With r2SCAN, we obtain for TaGe (space group P63/mmc) a N(E) within ~0.2 eV of EF of 0.814 states/eV per atom.
As measured, Rh (Fm-3m) has a shear modulus of 147 GPa (fcc, 298 K, annealed), a Young's modulus of 378.54 GPa, a C11 of 413 GPa (single crystal) and a C12 of 194 GPa (single crystal). Calculations on Rh (space group Fm-3m) with PBE yield a N(E) within ~0.2 eV of EF of 1.380 states/eV per atom, a ⟨vF⟩ of 5.863 10⁵ m/s, an isotropic shear modulus μ (Hill approximation) of 155.8 GPa, a VRH Young's modulus of 389.3 GPa, a C11 of 416.5 GPa and a C12 of 180.4 GPa.
Calculations on Pb2TiMnO6 (space group #123) (biaxial ε∥ = -2%, (001) plane) with PBE yield a N(E) within ~0.2 eV of EF of 0.125 states/eV per atom, a spin polarisation near the Fermi level of 92.65 %, a largest atomic spin magnetic moment of 2.680 Bohr magnetons, an E(ε) − E(0) of 9.644 meV per atom and an average in-plane normal stress (+ tensile, − compressive) of -6.461 GPa.
As measured, TiC (Fm-3m) has a shear modulus of 186 GPa (single crystal, 298 K), a Young's modulus of 448 GPa (bulk value), a C11 of 500 GPa and a C12 of 110 GPa (single crystal). With PBEsol, we obtain for rock-salt titanium monocarbide a N(E) within ~0.2 eV of EF of 0.150 states/eV per atom, a ⟨vF⟩ of 5.640 10⁵ m/s, an isotropic shear modulus μ (Hill approximation) of 191.0 GPa, a VRH Young's modulus of 463.9 GPa, a C11 of 564.7 GPa and a C12 of 123.7 GPa.
Calculations on Ba2HfMnO6 (space group #123) with LDA (remark: not the ground state; doubtful) yield a N(E) within ~0.2 eV of EF of 0.265 states/eV per atom and a spin polarisation near the Fermi level of 97.46 %.
With PBE, we obtain for LiScZn4Ge4 (space group #99) (at the lattice parameters of LiLaZn4Ge4) a N(E) within ~0.2 eV of EF of 0.278 states/eV per atom.
Calculations on HfTiSi4 (space group #38) (under uniaxial strain of +1.5% in the [100] direction) with PBE yield a N(E) within ~0.2 eV of EF of 0.241 states/eV per atom, an E(ε) − E(0) of 2.508 meV per atom and a uniaxial stress σ (positive in tension) of 3.540 GPa.
With PBEsol, we obtain for ThAl (space group #63) (under uniaxial strain of +1.2% in the [100] direction) a N(E) within ~0.2 eV of EF of 0.994 states/eV per atom, a ⟨vF⟩ of 3.546 10⁵ m/s, an E(ε) − E(0) of 0.553 meV per atom and a uniaxial stress σ (positive in tension) of 0.663 GPa.
Calculations on Th2Sn (space group I4/mcm) (on the lattice of Th2Ge) with PBEsol yield a N(E) within ~0.2 eV of EF of 0.911 states/eV per atom.
With optB88-vdW, we obtain for Zn3Al5 (space group #10) (remark: doubtful) a N(E) within ~0.2 eV of EF of 0.303 states/eV per atom.
With PBEsol, we obtain for WMoN2 (space group #26) (biaxial ε∥ = +3%, (100) plane) a N(E) within ~0.2 eV of EF of 0.491 states/eV per atom, an E(ε) − E(0) of 40.62 meV per atom and an average in-plane normal stress (+ tensile, − compressive) of 20.95 GPa.
Calculations on BC8 tin with LDA yield a N(E) within ~0.2 eV of EF of 0.364 states/eV per atom.
Experiment gives unstrained HfN (cubic, Fm-3m) a shear modulus of 202 GPa. Experiment gives unstrained HfN (rock salt, Fm-3m) a Young's modulus of 411 GPa. Calculations on HfN (space group Fm-3m) (on the lattice of TiN) with PBE yield a N(E) within ~0.2 eV of EF of 0.251 states/eV per atom, a ⟨vF⟩ of 12.45 10⁵ m/s, an isotropic shear modulus μ (Hill approximation) of 258.2 GPa, a VRH Young's modulus of 670.6 GPa, a C11 of 1250 GPa and a C12 of 208.2 GPa.
With PBEsol, we obtain for PdPt3Si4 (space group #38) (under uniaxial strain of +2% in the [010] direction) a N(E) within ~0.2 eV of EF of 0.139 states/eV per atom, an E(ε) − E(0) of 2.061 meV per atom and a uniaxial stress σ (positive in tension) of 2.176 GPa.
Calculations on LiCNi3 (space group #221) with WC yield a N(E) within ~0.2 eV of EF of 1.003 states/eV per atom and a largest atomic spin magnetic moment of 0.001 Bohr magnetons.
With PBEsol, we obtain for LaRu2Ge2 (space group #139) a N(E) within ~0.2 eV of EF of 0.482 states/eV per atom.